First-principles data

Calculations on AuNi2Sn (#123) with GGA-PBEsol yield a theoretical E_gap of 0.00 eV.
With r²SCAN, we obtain for Ta3Rh5 (#65) (+1.6% biaxial strain parallel to (001), zero out-of-plane strain) an average distance from each atom to its closest neighbor of 2.688 Å, a shortest Rh–neighbor distance in the first coordination shell of 2.656 Å and a longest center-to-vertex distance in the Rh coordination polyhedron of 2.939 Å.
Calculations on Rb2SiH6 (#225) with HSE06+BSE yield a lowest direct exciton binding energy of 0.797 eV and an index of refraction at 589 nm (excitons included) of 1.852.
Calculations on V2W3CN4 (#156) with PBEsol+DMFT yield a largest local d moment surviving at long times in the paramagnet of 0.108 μ_B, a highest instantaneous on-site magnetic moment of the d electrons of 1.695 μ_B and a m*/m_band of 1.098.
Calculations on BaMg2SbBi (#156) with GGA-PBEsol yield a Debye temperature from elastic constants of 221.0 K.
Calculations on Mo3Cr5 (#123) with HISS+SOC yield an atomic volume of 12.8 Å³ per atom.
With r²SCAN, we obtain for Ti2Ir (I4/mcm) (on the lattice of Zr2Ir) a min. optical phonon freq. at Γ (imag. as negative) of 75.27 cm⁻¹.
With OFR2, we obtain for Ag3Rh (#194) (remark: doubtful: it includes the strain energy of another functional's geometry) a heat of formation of 0.23 eV per atom.
With rev-vdW-DF2, we obtain for Hf2SnS4TeSe (#8) (strained +1.12% in shear between [100] and [010]) a theoretical E_gap of 0.00 eV.
With r2SCAN0, we obtain for SnGeSi6 (#8) a theoretical E_gap of 1.57 eV.
With PET-OMAD-S+D3(BJ) (machine-learned potential), we obtain for SO3 (#14) ((010) in-plane biaxial strain of +2%) a min. optical phonon freq. at Γ (imag. as negative) of 35.42 cm⁻¹.
With r²SCAN, we obtain for Ga2AlN2P (#156) (+2% biaxial strain parallel to (11-20), zero out-of-plane strain) (remark: doubtful) an electron-phonon resistivity at 300 K of 32.9 μΩ cm.
With vdW-DF-cx, we obtain for Ga3BN2P2 (P3m1) an electronic DOS in a window of about ±0.2 eV centered on the Fermi energy of 0.061 states/eV per atom.
With HSE, we obtain for Ag2CdZrS4 (#121) (-1.5% biaxial strain parallel to (100), zero out-of-plane strain) a theoretical E_gap of 2.32 eV.
With r²SCAN, we obtain for HfMnRu2 (#123) a min. optical phonon freq. at Γ (imag. as negative) of 124.5 cm⁻¹.
Calculations on As4SeS3Br4 (#8) with PET-OMat-S+D3(BJ) (machine-learned potential) yield an atomic volume of 25.4 Å³ per atom.
Calculations on Ta5Nb (#123) with HSE yield a min. optical phonon freq. at Γ (imag. as negative) of 57.65 cm⁻¹.
With N12, we obtain for Ba2Ag2S2Se (#12) ((001) in-plane biaxial strain of -1.5%) a strain energy E_s of 3.726 meV atom⁻¹ and an average in-plane stress (tensile positive) of -1.356 GPa.
With BLYP, we obtain for LaLuSe3 (Pnma) an atomic volume of 29.5 Å³ per atom.
With GGA-PBEsol, we obtain for BaBi2Al2O7 (R32) (-1.5% biaxial strain in the (0001) plane) a strain energy E_s of 3.345 meV atom⁻¹ and an average in-plane stress (tensile positive) of -2.053 GPa.
Calculations on PdPtAuCu2 (#8) with r2SCAN+SOC yield an electronic DOS in a window of about ±0.2 eV centered on the Fermi energy of 0.432 states/eV per atom.
Calculations on InSb (#166) with GGA-PBEsol yield an atomic volume of 27.5 Å³ per atom. As measured, InSb (F-43m) has a volume of 33.85 Å³/atom (diffraction).
Calculations on Ca3MgCu2 (P4/mmm) with BEEF-vdW yield a min. optical phonon freq. at Γ (imag. as negative) of 60.58 cm⁻¹.
With HSE, we obtain for HfRu4Pt (#216) (remark: without LO-TO splitting) a highest optical phonon frequency at Γ of 280 cm⁻¹.
Calculations on Ba4BiTeSBr (#119) with MS1 yield a hole effective mass m_h* harmonically averaged over directions of 0.403 mₑ.
Calculations on CaTiPd2 (#123) with MACE-MPA-0 (machine-learned potential) (remark: without LO-TO splitting) yield a highest optical phonon frequency at Γ of 205 cm⁻¹.
Calculations on CsRbLi2Se2 (#99) with GGA-PBEsol yield a theoretical E_gap of 2.34 eV.
Calculations on Zr3In2Ga (P4/mmm) with HSE yield an atomic volume of 20.8 Å³ per atom.
Calculations on Y2InCu3O6 (#12) with r2SCAN+D3(BJ)-ATM yield a heat of formation of -2.16 eV per atom.
Calculations on CaPtH2 (#166) with HSE yield a heat of formation of -0.65 eV per atom.
Calculations on Mg2YSi2 (#123) ((001) in-plane biaxial strain of +1.6%) with WC yield an atomic volume of 20.3 Å³ per atom.
With MACE-MPA-0 (machine-learned potential), we obtain for YAsO3 (R3m) a G_Hill of 21.67 GPa, an isotropic Young's modulus in the Voigt–Reuss–Hill (VRH) scheme of 59.02 GPa, a max. Γ phonon freq. (computed cell) of 726.6 cm⁻¹, a ν (Hill average) of 0.361, a polycrystalline longitudinal elastic wave velocity v_l of 5.049 km s⁻¹ and a polycrystalline shear wave velocity of 2.352 km s⁻¹.